DFT results

CaFeO2Cl (space group C2/m) by r2SCAN+U => cell volume per atom 16 A^3/atom [measured: volume = 16.21 Å³/atom (diffraction)]
Mg2Ta2Ru3Pt (space group Pn-3m) by PBE => cell volume per atom 16 A^3/atom